First-principles data

formula & symmetry & system & method & remark & result & measured \\
\hline
Ta$_{5}$Mo$_{4}$ & I4/mmm & - & HSE12 & - & computed band gap 0.00 eV & - \\
V$_{5}$Mn$_{6}$Al & Immm & neutral vanadium vacancy defect (Va$_{\mathrm{V}}$) (site 1 of 3), 24-atom supercell, elemental reference states & LDA & doubtful: it includes the strain energy of another functional's geometry & defect formation energy 4.46 eV & - \\
Ag$_{7}$Al(100) surface & I4/mmm & 8.1 Å slab & r2SCAN & - & work function 4.35 eV & - \\
HgAl2Po4 & I-4 & - & r2SCAN & - & computed widest gap near the Fermi level 0.629 eV; computed gap between filled and empty levels 0.629 eV & - \\
PtAg4Cu3 & Pmmm & - & PBEsol & - & energy of formation 0.07 eV/atom & - \\
Hg$_{2}$Be$_{3}$Se$_{3}$Te$_{2}$ & Cm & - & r2SCAN & - & volume 23.7 Å³/atom & - \\
Sr$_{2}$Ti$_{2}$Sb$_{2}$OF$_{2}$ & I4/mmm & S substitutional on Sb (S$_{\mathrm{Sb}}$), site fraction 1/8 & r2SCAN & - & lattice constant a 4.090 Å; lattice constant c 20.80 Å; mean distance from the doped site to its 4 nearest neighbours 2.642 Å; change in volume per atom -1.643 % & - \\
MgV$_{4}$AlC$_{2}$ & P$\bar{6}$m2 & Tl substitutional on Al (Tl$_{\mathrm{Al}}$), site fraction 1/4 & v2-sregTM & - & density of states within about 0.4 eV of the Fermi level 0.636 states/eV per atom & - \\
CaPtGa$_{5}$ & P4/mmm & Zn substitutional on Ga (Zn$_{\mathrm{Ga}}$) (12-fold site), site fraction 1/20 & LDA & - & density of states within about 0.4 eV of the Fermi level 0.306 states/eV per atom & - \\
Ti3Se & I-4 & (110) surface, 14.2 Å film & HSE06 & - & work function 3.17 eV & - \\
B2 CoAl & Pm$\bar{3}$m & - & r²SCAN+SOC & - & density of states within about 0.4 eV of the Fermi level 0.444 states/eV per atom & - \\
PdF$_{4}$(100) surface & Fdd2 & 11.5 Å slab & r²SCAN-L & doubtful: the gap is so narrow that the bands may be crossed or inverted & computed smallest direct gap 0.104 eV & - \\
V3P & Pm-3n & Cl substituting for P, 1 in 8 & GAM & doubtful: it includes the strain energy of another functional's geometry & substitution energy 5.14 eV & - \\
LaRu2Zn2C & P4/mmm & B substituting for C, 1 in 4 & PBEsol & - & substitution energy -0.43 eV & - \\
RhCu$_{8}$ & I4/mmm & Pt substitutional on Cu (Pt$_{\mathrm{Cu}}$) (next to 10 Cu and 2 Rh), site fraction 1/24 & PBEsol & - & substitution energy -0.29 eV & - \\
Ba$_{2}$NH & P$\bar{3}$m1 & - & HSE06 & - & computed band gap 2.44 eV & - \\
Mn$_{3}$N$_{2}$ & I4/mmm & - & vdW-DF2 & - & density of states within about 0.4 eV of the Fermi level 0.673 states/eV per atom; largest spin moment on one atom 2.531 μB & ordered moment = 3.4 μB (for Mn, 11 K, neutron powder diffraction) \\
CuInGe$_{2}$O$_{6}$ & R3 & Sb substitutional on Ge (Sb$_{\mathrm{Ge}}$) (site 1 of 2), site fraction 1/8 & SOGGA & - & density of states within about 0.4 eV of the Fermi level 0.283 states/eV per atom & - \\
K2NaCrF6 & Fm-3m & Co substituting for Cr, 1 in 4 & HSE06 & doubtful: the run may have ended in a false, metastable or unconverged electronic or spin state & computed widest gap near the Fermi level 3.393 eV; computed gap between filled and empty levels 3.393 eV; net spin moment of the cell 9 μB; largest spin moment on one atom 2.852 μB & - \\
Pt$_{2}$NiCuAl$_{6}$ & P3m1 & - & HSE06 & - & density of states within about 0.2 eV of the Fermi level 0.166 states/eV per atom & - \\
Ge$_{2}$O$_{3}$ & - & Se substitutional on O (Se$_{\mathrm{O}}$) in a sheet, site fraction 1/18 & revTPSS & - & computed widest gap near the Fermi level 3.303 eV; computed gap between filled and empty levels 3.303 eV & - \\
Co2Pt & I4/mmm & - & PBEsol & - & density of states within about 0.4 eV of the Fermi level 1.041 states/eV per atom; spin polarisation near the Fermi level -50.48 %; largest spin moment on one atom 1.795 μB & - \\
Cr$_{2}$InS$_{4}$ & I4$_{1}$/amd & vanadium substitutional on Cr, site fraction 1/8 & PBEsol+DMFT & - & largest lasting moment of a d shell in the paramagnet 3.457 μB; largest instantaneous moment of a d shell 3.639 μB & - \\
BiAlO$_{3}$(001) surface & Pcca & 4.9 Å slab & r2SCAN & - & computed band gap 2.63 eV & - \\